Calculated properties

r2SCAN run on tetragonal PtMn in P4/mmm finished: unit-cell edge length a = 2.840 Å, length of lattice vector c = 3.661 Å, density ρ = 14.06 g/cm^3, average nearest-neighbour interatomic distance = 2.718 Å, minimum distance from Pt to its nearest neighbors = 2.718 Å, maximum first-shell Pt–neighbour separation r_max = 2.840 Å [expt.: a = 2.83, c = 3.66 Å (diffraction)]
rigid-ion Morse (force field) run on orthorhombic BaSr2O3 in Immm finished: mean atomic volume = 18.3 Å³/atom
LDA run on triclinic Li2Sn2BrCl5 in P1 finished: E_form = -1.48 eV/atom
HSE06 run on tetragonal lanthanum niobate, (001) biaxial strain, ε = +0.8% finished: mean atomic volume = 14.2 Å³/atom [expt.: unstrained LaNbO4 (C2/c): volume = 13.95 Å³/atom (diffraction)]
GAM run on rhombohedral CdHgSeTe in R3m, (0001) biaxial strain, ε = +3% finished: strain-induced change in total energy = 9.929 meV atom⁻¹, mean biaxial stress (tension positive) = 1.608 GPa
vdW-DF3-opt1 run on cubic LaScZn2 in Fm-3m finished: theoretical band-gap energy = 0.00 eV
MACE-MPA-0 (machine-learned potential) run on Na5LiO6 in Cm finished: E_form = -1.22 eV/atom
r²SCAN+D3(BJ) run on monoclinic CaN2Cl2 in C2/m finished: mean atomic volume = 25.6 Å³/atom
PBEsol run on In3AlN4 in R3m (remark: doubtful: the gap is so narrow that the bands may be crossed or inverted) finished: theoretical band-gap energy = 0.08 eV
PET-OMAD-S (machine-learned potential) run on orthorhombic HfVTi2N4 in Cmmm finished: bulk modulus = 260 GPa
PBEsol run on rhombohedral Rb4HgP2 in R-3m finished: E_form = -0.35 eV/atom
PET-OMAD-S (machine-learned potential) run on rhombohedral Mg3Zn4S5Se2 in R3m finished: G_VRH = 22.17 GPa, Young's modulus E in the Hill approximation = 59.43 GPa, elastic stiffness c11 = 95.06 GPa, elastic stiffness c12 = 47.79 GPa, elastic stiffness c13 = 39.30 GPa, elastic stiffness c33 = 115.3 GPa